Simulation summary

Task: estimate the hybrid DFT (HSE06) result for LiBeF3 (lithium trifluoroberyllate) in C2/c, no. 15.
Answer: calculated energy band gap 10.7 eV

Q: What does r2SCAN+U with independent particles and r2SCAN+U's gap give for RhVO4 (rhodium vanadate) in C2/m, no. 12?
A: The polarization anisotropy of the absorption onset is 0.28 eV, the high-frequency dielectric constant ε_∞ in the independent-particle approximation is 8.26, the α(589 nm) is 10.58 per μm and the photovoltaic efficiency limit for an absorber thickness of 50 nm is 15.9 %.

Task: estimate the r2SCAN with the gap of HSE06, with independent particles result for Ti2NbFe2NiAs3 in I-4m2, no. 119.
Answer: optical constant k of the film at 365 nm 3.04 and optical constant n of the film at a wavelength of 365 nm 3.99

Q: What does DFT (r2SCAN) give for CaTh3P3 in Pm-3m?
A: The intermediate-to-maximum principal plasma frequency ratio is 1, the total solar absorptance of a smooth, flat surface is 56 %, the visible light transmission (VLT) at 200 nm film thickness is 0.00 %, the quasi-static Q_LSPR (−ε_1/ε_2) at 555 nm is 0.00, the reflectance R at λ = 555 nm is 35 % and the reflectance difference between polarizations at 555 nm is 0 points.

Task: estimate the r2SCAN+rVV10 result for TlCu3In6SiTe13 in P1, no. 1.
Answer: volume 33 Å³ per atom

Task: estimate the strained cells' levels (r2SCAN, without spin-orbit coupling) result for Se3S in P3_121, no. 152 (temperature: 600, bands: hse06, carriers: holes, doping: 19).
Answer: deformation potential E_def of the valence band 1.4 eV

Task: estimate the DFT (r2SCAN) result for ErNi6Si4 (erbium nickel silicide) in P-6m2, no. 187.
Answer: enthalpy of formation -0.7 eV per atom

Task: estimate the r2SCAN+rVV10 result for the (210) surface of Ru2ZrGe (ruthenium zirconium germanide) in Fm-3m, no. 225.
Answer: surface energy 2.8 J/m^2

Measurements on LaSn3 (Pm-3m) find a Young's modulus of 64 GPa (nanoindentation).
Task: estimate the DFT (r2SCAN) result for LaSn3 (lanthanum tristannide) in Cmcm, no. 63.
Answer: modulus of rigidity 35 GPa and Young's modulus 87 GPa

Task: estimate the HSE06 with independent particles result for chalcopyrite-type silver iron sulfide.
Answer: ε_∞ (HSE06-IPA) 7.51 and α at 248 nm based on the HSE06 electronic structure 39.61 per μm

Task: estimate the the Boltzmann equation for a metal (on r2SCAN's electron-phonon coupling, with PBEsol's spin-orbit correction) result for titanium tin carbide MAX phase (spin-orbit: if heavy).
Answer: phonon-limited electrical resistivity at 300 K (r2SCAN, including any spin-orbit correction) 14.41 micro-ohm cm, phonon-limited resistivity at 300 K along the most conductive direction (r2SCAN, with any spin-orbit correction) 11.25 micro-ohm cm, r2SCAN electrical resistivity anisotropy ratio (max/min, including any SOC correction) 2.92, electron mean free path λ at 300 K (r2SCAN, with any SOC correction) 9.9 nm, Drude relaxation time at 300 K (r2SCAN, with any spin-orbit correction) 16.1 fs and r2SCAN square-wire resistivity ρ (w = 8 nm, T = 300 K, any SOC correction included) 20.4 micro-ohm cm

Q: What does r2SCAN+rVV10 give for the (10-10) w-boron nitride surface?
A: The ionization potential (IP) is 6.7 eV.